{"formula": "wurtzite InN", "sg": "P63mc", "case": "(10-10) surface, 9.2 Å film", "xc": "PBEsol", "ionization potential (IP) [eV]": 5.18}
{"formula": "SnSe2", "case": "neutral Sn vacancy in a sheet, under +0.5% of biaxial strain in its plane, 36-atom cell", "xc": "PBE", "ionization potential (IP) [eV]": 5.64}
{"formula": "GeSiO4", "sg": "Cmmm", "case": "(100) surface, 12.3 Å film", "xc": "PBE", "ionization potential (IP) [eV]": 8.01}
{"formula": "(11-20) ordered In0.5Ga0.5Sb0.5As0.5 surface", "sg": "#160", "case": "slab thickness = 4.3 Å", "xc": "PBE+D3(BJ)", "ionization potential (IP) [eV]": 4.92}
{"formula": "(11-20) ordered Ga0.5Al0.5N surface", "sg": "#156", "case": "slab thickness = 7.9 Å", "xc": "HSE06@PBE", "ionization potential (IP) [eV]": 6.56}
{"formula": "CdHgS2", "sg": "P3m1", "case": "(11-20) surface, 6.2 Å film", "xc": "vdW-DF-cx", "ionization potential (IP) [eV]": 6.00}
{"formula": "(10-10) wurtzite ZnTe surface", "sg": "#186", "case": "slab thickness = 14.8 Å", "xc": "PBE", "ionization potential (IP) [eV]": 5.19, "expt.": "ZnTe (F-43m): ionisation energy 5.79 eV"}
{"formula": "(11-20) BaCa2Sb2 surface", "sg": "#164", "case": "slab thickness = 5.1 Å", "xc": "LDA", "ionization potential (IP) [eV]": 3.88}
{"formula": "C", "sg": "Fd-3m", "case": "(111) surface, 8.2 Å film, hydrogen-capped", "xc": "PBEsol", "ionization potential (IP) [eV]": 3.66}
{"formula": "Bi2Te3", "sg": "R-3m", "case": "sheet, 2 layers", "xc": "PBE+D3", "ionization potential (IP) [eV]": 4.91, "expt.": "Bi2Te3 (R-3m): ionisation energy 5.3 eV (photoemission threshold)"}
{"formula": "(100) rutile GeO2 surface", "case": "slab thickness = 6.6 Å", "xc": "HSE06@PBE", "ionization potential (IP) [eV]": 9.80}
{"formula": "(001) PbF2 surface", "sg": "#92", "case": "slab thickness = 12.1 Å", "xc": "optB86b-vdW", "ionization potential (IP) [eV]": 6.63}
{"formula": "Ge4SSeTe2", "sg": "Pm", "case": "sheet, 2 layers", "xc": "LDA", "remark": "doubtful", "ionization potential (IP) [eV]": 4.61}
{"formula": "ScAlN2", "sg": "R3m", "case": "(11-20) surface, 4.8 Å film", "xc": "vdW-DF-cx", "ionization potential (IP) [eV]": 4.00}
{"formula": "(111) antifluorite Li2O surface", "case": "slab thickness = 5.3 Å", "xc": "MS2", "ionization potential (IP) [eV]": 3.94}
{"formula": "(010) Y2ScNbO7 surface", "sg": "#8", "case": "slab thickness = 14.4 Å", "xc": "PBE", "ionization potential (IP) [eV]": 5.46}
{"formula": "(100) ordered Sn0.5Ge0.5O2 surface", "sg": "#65", "case": "slab thickness = 12.9 Å", "xc": "PBE0@PBE", "ionization potential (IP) [eV]": 9.73}
{"formula": "(010) ordered Sn0.5Si0.5O2 surface", "sg": "#65", "case": "slab thickness = 6.5 Å", "xc": "r2SCAN+rVV10", "ionization potential (IP) [eV]": 7.90}
{"formula": "ordered W0.5Mo0.5Se0.5Te1.5", "sg": "#6", "case": "2D sheet, 2 monolayers", "xc": "PBE0@PBE", "remark": "doubtful", "ionization potential (IP) [eV]": 5.47}
{"formula": "SiSe2", "sg": "I-42d", "case": "(110) surface, 10.0 Å film", "xc": "AM05", "ionization potential (IP) [eV]": 6.12}
{"formula": "WSeTe", "sg": "P-3m1", "case": "sheet, 3 layers", "xc": "PBE", "remark": "doubtful", "ionization potential (IP) [eV]": 4.07}
{"formula": "(11-20) ordered MnS0.5Se0.5 surface", "sg": "#156", "case": "slab thickness = 4.0 Å", "xc": "PBEsol", "remark": "not the ground state", "ionization potential (IP) [eV]": 4.76}
{"formula": "(10-10) AlN surface", "case": "slab thickness = 10.8 Å", "xc": "SCAN", "ionization potential (IP) [eV]": 5.88, "expt.": "AlN (P63mc): ionisation energy 9.5 eV (air-exposed epitaxial film, unchanged after sputter and anneal, synchrotron ARUPS)"}
{"formula": "(001) Sc2InN3 surface", "sg": "#71", "case": "slab thickness = 9.6 Å", "xc": "LDA", "ionization potential (IP) [eV]": 4.15}
{"formula": "(10-10) 4H-SiC surface", "sg": "#186", "case": "H-passivated thin film, t = 10.7 Å", "xc": "r2SCAN", "ionization potential (IP) [eV]": 5.18}
{"formula": "GeCrTe3", "case": "2D sheet", "xc": "HSE06", "ionization potential (IP) [eV]": 5.19}
{"formula": "Sb2Se3", "sg": "#62", "case": "2D sheet, 3 monolayers", "xc": "PBE+D3(BJ)", "ionization potential (IP) [eV]": 4.97, "expt.": "Sb2Se3 (orthorhombic, Pbnm setting, Pnma): ionisation energy 5.13 eV ((100) face, XPS valence band edge and secondary electron cut-off)"}
{"formula": "BN", "case": "C substitutional on N (CN) in a sheet, site fraction 1/16", "xc": "PBE", "ionization potential (IP) [eV]": 5.52}
{"formula": "lautite (CuAsS)", "case": "(010) slab, slab thickness = 5.6 Å", "xc": "PBEsol", "ionization potential (IP) [eV]": 4.95}
{"formula": "As4Se5S", "case": "sheet", "xc": "PBEsol", "ionization potential (IP) [eV]": 5.59}
{"formula": "(100) Ga3PAsSb surface", "sg": "#44", "case": "slab thickness = 8.1 Å", "xc": "HSEsol", "ionization potential (IP) [eV]": 5.09}
{"formula": "(010) ordered In0.4Ga0.4Al0.2P surface", "sg": "#44", "case": "slab thickness = 7.9 Å", "xc": "TPSS", "ionization potential (IP) [eV]": 5.28}